{"formula": "hexagonal GST-225", "xc": "HSE06+D3", "crystal density [g cm⁻³]": 6.46, "energy relative to the most stable decomposition products [meV per atom]": 20, "experimental value": "density 6.35 g/cm³ (trigonal, single crystal, X-ray density)"}
{"formula": "CuCr2O4", "sg": "I41/amd", "xc": "r2SCAN", "volume per atom [A^3/atom]": 10.1, "experimental value": "volume 10.13 Å³/atom (295 K, diffraction)"}